PBEsol0 predicts that InGeTe3 (R-3) (ε_biax = -3% in the (0001) plane) has a calculated electronic band gap of 1.56 eV.

DFT (r2SCAN) predicts that AuCoO2 (P6_3/mmc) (uniaxial strain ε = -1.5% along [0001]) has a calculated electronic band gap of 0.57 eV.

hybrid DFT (HSE06) gives KIn2TiCl6 (R3) a calculated electronic band gap of 0.00 eV.

mBEEF predicts that Co3Pt (I4/mmm) has a calculated electronic band gap of 0.00 eV.

Experiment gives unstrained Ta3Al (phase not stated) a band gap of 0 eV (metallic, no gap). hybrid DFT (HSE06) gives Ta3Al (P4/mmm) (at the lattice parameters of V3Al) a calculated electronic band gap of 0.00 eV.

PBEsol+DMFT predicts that Fe5Si (P-62m) (ε_biax = -0.5% in the (0001) plane) has a calculated electronic band gap of 0.00 eV.

PBEsol+DMFT predicts that V4CuTe8 (F-43m) has a calculated electronic band gap of 0.00 eV.

TASK gives Ga2S2Te (I41md) a calculated electronic band gap of 3.13 eV.

r²SCAN0 gives delafossite LaCuO2 (R-3m) a calculated electronic band gap of 4.82 eV.

WC predicts that ruthenium monoboride (Immm) has a calculated electronic band gap of 0.00 eV.

hybrid DFT (HSE06) gives CrMoB4 (P6/mmm) a calculated electronic band gap of 0.00 eV.

DFT (r2SCAN) predicts that ilmenite-type CuVO3 (R-3) (uniaxial strain ε = +4.5% along [0001]) has a calculated electronic band gap of 0.73 eV.

PBEsol+DMFT predicts that Sc3CoGa3Ge2 (P-62m) has a calculated electronic band gap of 0.00 eV.

DFT (PBEsol) predicts that cesium hexafluororhenate(IV) (P-3m1) (ε_biax = +0.75% in the (0001) plane) has a calculated electronic band gap of 1.62 eV.

DFT (PBEsol) gives PbGeSi (P-3m1) (ε_biax = -2.4% in the (0001) plane) a calculated electronic band gap of 0.00 eV.

hybrid DFT (HSE06) gives Li2HgGeS2Se2 (Fmm2) (ε_biax = -1% in the (001) plane) a calculated electronic band gap of 2.18 eV.

vdW-DF predicts that Zr2W3TiC6 (P4mm) has a calculated electronic band gap of 0.00 eV.

HSEsol predicts that IrNi3Cu2 (P-3m1) has a calculated electronic band gap of 0.00 eV.

HSE06+D3(BJ) predicts that C28F14O6 (P2_1/c) has a calculated electronic band gap of 1.66 eV.

SOGGA gives Pd9CuSn2 (P4/mmm) (uniaxial strain ε = +1% along [110]) a calculated electronic band gap of 0.00 eV.

Experiment gives GaAlO3 (alloy, R-3c) a band gap of 6.45 eV (film, XPS energy-loss onset). AM05 predicts that GaAlO3 (P2/m) has a calculated electronic band gap of 2.36 eV.

GW (G0W0@r²SCAN) predicts that Mo2SSeTe2 (P3m1) has a calculated electronic band gap of 0.65 eV.

DFT (PBEsol) gives Ni6Ag2Sn4BiSb (P1) a calculated electronic band gap of 0.00 eV.

hybrid DFT (HSE06) predicts that TlSe-type In0.5Ga0.5Te (I4/mcm) has a calculated electronic band gap of 0.21 eV.

In experiments on BaSe (Fm-3m), the band gap is 3.58 eV. hybrid DFT (HSE06) gives barium monoselenide (P6_3/mmc) a calculated electronic band gap of 2.48 eV.

hybrid DFT (HSE06) gives Fe3CoN4 (P-43m) (ε_biax = +1.5% in the (001) plane) a calculated electronic band gap of 0.00 eV.

revTPSS gives Y3InAlN5 (R3m) (at the lattice parameters of Sc3InAlN5) a calculated electronic band gap of 0.66 eV.

HSE12s gives La2Ru3CoAl4 (P-4m2) a calculated electronic band gap of 0.00 eV.

DFT (PBEsol) predicts that TiNb6 (I4/mmm) has a calculated electronic band gap of 0.00 eV.

As measured, unstrained Bi2Se3 (tetradymite type, R-3m) has a band gap of 0.28 eV. M06-HF gives orthorhombic Bi2Se3 (Pnma) (+0.75% biaxial strain in the (001) plane) a calculated electronic band gap of 5.93 eV.

DFT (r2SCAN) predicts that Y2Ag2Cd3 (C2/m) (at the lattice parameters of Y2Ag2Al3) has a calculated electronic band gap of 0.00 eV.

HSE06+D3(BJ) predicts that C10H6Cl2N2S2 (P-1) (at 3 GPa) has a calculated electronic band gap of 2.93 eV.